Q: What does rVV10 give for orthorhombic Co$_2$Si in Pnma, orthorhombic?
A: The spin moment of Co is 0.42 μB.

Task: estimate the SCAN result for orthorhombic Au$_3$Tm in Pmmn, orthorhombic.
Answer: volume 18.7 Å³/atom
In the lab, it shows a volume of 18.83 Å³/atom (diffraction).

Q: What does r2SCANh give for tetragonal InNaTe$_2$ in I4/mcm, tetragonal?
A: The calculated least direct gap is 1.69 eV.

Q: What does r2SCANh give for tetragonal K$_2$CeP$_2$O$_8$ in I4$_1$/amd, tetragonal?
A: The volume is 15.9 Å³/atom.
Experimentally, it has a volume of 15.86 Å³/atom (diffraction).

Task: estimate the vdW-DF-cx result for Ni2NbAl in Fm-3m.
Answer: lattice constant a 5.941 Å
As measured, it has a = 5.97 Å.

Task: estimate the SCAN result for monoclinic BiVO$_8$Se$_2$ in P2$_1$/c, monoclinic.
Answer: formation energy -1.43 eV/atom

Q: What does revPBE give for monoclinic MnPS$_3$ in C2/m, monoclinic (remark: it relaxed far from the starting structure)?
A: The spin moment of Mn is 4.26 μB.
As measured, MnPS3 (C2/m) has an ordered moment of 4.43 μB (for Mn, by neutron diffraction).

Task: estimate the r2SCAN0 result for orthorhombic MgB$_4$ in Pnma, orthorhombic.
Answer: calculated band gap 1.34 eV

Q: What does PBE+D3 give for triclinic Mo$_2$Ag$_2$O$_7$?
A: The static dielectric constant is 19.3.
Measurements on Mo2Ag2O7 (P-1) find a static permittivity of 13.3 (ceramic, microwave, sintered at 460 C).

Q: What does LAK give for rock-salt BaS?
A: The formation energy is -2.43 eV/atom.
When it is measured, the formation enthalpy is -443.5 kJ/mol, or -2.298 eV/atom (NaCl type, 298 K).

Task: estimate the optB88-vdW result for cubic PbMg$_2$ in Fm$\bar{3}$m, cubic.
Answer: bulk modulus 36 GPa
Experiment gives PbMg2 (Fm-3m) a bulk modulus of 38.6 GPa (Voigt average from measured stiffnesses).

Task: estimate the revPBE result for orthorhombic CuSe$_3$Br in Pmna, orthorhombic (remark: it relaxed far from the starting structure).
Answer: volume 30.7 Å³/atom
In the lab, it shows a volume of 24.80 Å³/atom (diffraction).

Task: estimate the revTPSS result for Cr2GeC MAX phase in P63/mmc (remark: in its own antiferromagnetic order).
Answer: net magnetic moment 0.00 μB/atom

Q: What does r2SCAN+rVV10 give for hcp Tc in P6$_3$/mmc, hexagonal?
A: The lattice constant a is 2.730 Å and the lattice constant c is 4.371 Å.
In experiments on it, a = 2.743, c = 4.4 Å (hexagonal).

Q: What does optB86b-vdW give for rhombohedral BiTlS$_2$ in R$\bar{3}$m, rhombohedral?
A: The lattice constant a is 4.116 Å and the lattice constant c is 22.019 Å.
Experimentally, BiTlS2 (R-3m) has a = 4.15 Å (rhombohedral).

Q: What does SCAN give for monoclinic Cu$_2$O$_5$S in C2/m, monoclinic?
A: The net magnetic moment is 0.12 μB/atom.
Measurements on CuS0.5O2.5 (alloy, C2/m) find a saturation moment per atom of 0.0575 μB (along b, 1.5 K, neutron diffraction).